Computed values

Task: estimate the r²SCAN result for hexagonal GaP (ε_biax = +0.75% in the (10-10) plane).
Answer: calculated energy gap 1.67 eV
Measurements on GaP (P63mc) find a band gap of 2.19 eV (nanostructure, film, 10 K, photoluminescence excitation).

Task: estimate the PBEsol result for Zn2SnSiO6 (R3).
Answer: calculated energy gap 2.35 eV

Q: What does HSE06 give for KIrS2 (P-3m1, No. 164)?
A: The calculated energy gap is 2.40 eV.

Q: What does r2SCAN+D4 give for AlCu (P6/mmm, No. 191) (ε_[1-100] = -1.2%, uniaxial)?
A: The calculated energy gap is 0.00 eV.
As measured, unstrained AlCu (body-centered orthorhombic) has a band gap of 0 eV (metallic, no gap).

Q: What does HSE06 give for MgCdZn2S4 (I-42m) (on the lattice of MgCdZn2Se4)?
A: The calculated energy gap is 2.62 eV.

Task: estimate the DD-RSH-CAM+SOC result for La2HfZrN2O4 (C2).
Answer: calculated energy gap 3.96 eV

Q: What does mBEEF give for Pd4S (P-42_1c, No. 114)?
A: The calculated energy gap is 0.00 eV.

Q: What does SCAN give for HfSnS3Se (Pm, No. 6)?
A: The calculated energy gap is 0.18 eV.

Q: What does HSE06 give for GaAl2N3 (P6_3mc, No. 186)?
A: The calculated energy gap is 4.63 eV.
In the lab, GaAl2N3 (alloy, P63mc) shows a band gap of 4.87 eV (film, optical transmittance and reflectance).

Task: estimate the HSE06 result for In2TeN (P4/mmm, No. 123).
Answer: calculated energy gap 0.00 eV

Task: estimate the HSE06 result for ScPtIn (P-62m, No. 189).
Answer: calculated energy gap 0.00 eV

Q: What does PBEsol give for YScCu2O2Te2 (P4mm) (on the lattice of YScCu2O2Se2)?
A: The calculated energy gap is 0.80 eV.

Task: estimate the GW (G₀W₀@r2SCAN) result for ordered AlSi0.5Ge0.5Te3 (Cm, No. 8).
Answer: calculated energy gap 1.86 eV

Q: What does HSE06 give for IrGe2 (Fm-3m, No. 225)?
A: The calculated energy gap is 0.00 eV.

Q: What does r²SCAN give for SbAsN6 (R3, No. 146) ([11-20] axis strained by +1.5%, remaining dimensions unchanged)?
A: The calculated energy gap is 0.91 eV.

Q: What does r²SCAN give for CdZnSSe (R3m) (-1.5% uniaxial strain along [0001])?
A: The calculated energy gap is 1.17 eV.
In experiments on Cd0.5Zn0.5S0.5Se0.5 (wurtzite, P63mc), the band gap is 2.45 eV (film, 300 K, optical transmission).